First-principles data

Formula  Symmetry  Case  measured  Method  Result
rhombohedral CaV6Tc4O24  R-3, No. 148  -  -  DFT-HSE06  theoretical least direct gap 2.68 eV; density 3.48 g/cm³; energy above competing phases -27 meV/atom
rhombohedral LaNiInRuO6  R3, No. 146  -  -  r²SCAN+U  volume 12.0 Å³/atom
orthorhombic CaAl2HfO6  Pmn2_1, No. 31  -  -  DFT-r2SCAN  formation energy -3.44 eV/atom
rhombohedral Mo8O21  R-3m, No. 166  -  -  r²SCAN+U  largest atomic moment 1.33 μB; magnetisation 0.00 T; lead of parallel spins over the best other order -69 meV per magnetic atom
trigonal lanthanum nickel manganite (La2NiMnO6)  P321, No. 150  -  La2NiMnO6 (P21/c): saturation moment per atom 0.424 μB (polycrystal, magnetisation at 5 K and 5 T); La2NiMnO6 (double perovskite): ordered moment 3 μB (ceramic, for Mn, neutron diffraction)  r²SCAN+U  largest atomic moment 2.56 μB; magnetisation 0.00 T; lead of parallel spins over the best other order -46.8 meV per magnetic atom
orthorhombic SrYGaTe4  Pnma, No. 62  -  -  PET-MAD, harmonic, on a structure that the potential relaxed and DFT didn't  lowest optical phonon at Γ (negative if imaginary) by a learned potential 17 cm⁻¹; highest phonon at Γ without the LO shift by a learned potential 209 cm⁻¹; lowest phonon among the waves that double the cell (negative if imaginary) by a learned potential 12 cm⁻¹; most imaginary phonon (negative, or 0 if there is none) by a learned potential 0 cm⁻¹; top of the phonon spectrum by a learned potential 220 cm⁻¹; mean phonon frequency by a learned potential 107 cm⁻¹
TiW2Co  Fm-3m  (211) surface  -  DFT-PBEsol  work function 3.98 eV
tetragonal Cr2MnAs2  P4_2/nmc, No. 137  -  -  r²SCAN+rVV10  magnetic moment 0.00 μB/atom
cubic Ti2Ta5Mn  Pn-3m, No. 224  -  -  DFT-r2SCAN  shear modulus 60 GPa; Young's modulus 161 GPa
hexagonal Ba2CrOsO6  P6_3mc, No. 186  -  -  DFT-r2SCAN  magnetic moment 0.00 μB/atom
tetragonal Sc2Fe3Si3  P4/nmm, No. 129  -  -  DFT-r2SCAN  largest atomic moment 2.52 μB; magnetisation 0.00 T; size of the spin polarisation at Fermi level 0.00 %; lead of parallel spins over the best other order -9 meV per magnetic atom
MnTi2N2  P4/nmm  double counting: following, bands: r2scan, kelvin: 600  -  r²SCAN+DMFT at 600 K  magnetic ions' share of the states at the poorer edge of the gap by DMFT, taken as 0 if there is no gap or a wide band sets it 0.00 %
orthorhombic (ClOF3)(ClF3)  P2_12_12_1, No. 19  -  -  r²SCAN+rVV10  density 2.58 g/cm³; cohesive energy 1.84 eV/atom
monoclinic In2SiS5  P2_1, No. 4  -  -  r²SCAN+rVV10  volume 23.9 Å³/atom
monoclinic AgMg2InS4  Cm, No. 8  -  -  DFT-HSE06  theoretical band gap 1.70 eV
monoclinic CdAlSbSe  Cc, No. 9  light: sun, lifetime: 1, gap: HSE06, bands: semilocal  -  a photovoltaic cell's simulation (drift-diffusion, with HSE06's gap and AMSET on r²SCAN's bands)  cell efficiency in sunlight 16.6 %; open-circuit voltage in sunlight 0.84 V; short-circuit current per watt in sunlight 251 mA/W; fill factor in sunlight 79 %
VSiO3  R-3  double counting: following, bands: r2scan, kelvin: 600  -  r²SCAN+DMFT at 600 K, paramagnetic  gap of the paramagnet by DMFT 3.2 eV; paramagnet's largest lasting local moment along one axis by DMFT 2.89 μB; largest instantaneous local moment along one axis by DMFT 2.96 μB
Al2WO5  P-1  -  -  DFT-HSE06  theoretical band gap 2.10 eV
monoclinic HgAs4  P2_1/c, No. 14  -  -  r²SCAN+rVV10  bulk modulus 34 GPa
hexagonal NbNiSi  P-62m, No. 189  -  -  DFT-r2SCAN  density 7.39 g/cm³; energy above competing phases 91 meV/atom; cohesive energy 5.92 eV/atom; states at Fermi level 0.80 per eV per atom
tetragonal ZnAl2GeSe6  P-4, No. 81  -  -  r²SCAN+rVV10  formation energy -0.77 eV/atom
orthorhombic MgTi2O4  Imm2, No. 44  -  -  r²SCAN+U  volume 10.7 Å³/atom
hexagonal Zr2VAl3  P6_3/mmc, No. 194  -  -  DFT-r2SCAN  shear modulus 92 GPa; Young's modulus 220 GPa
orthorhombic cesium monoantimonide (CsSb)  P2_12_12_1, No. 19  -  -  r²SCAN+rVV10  bulk modulus 14 GPa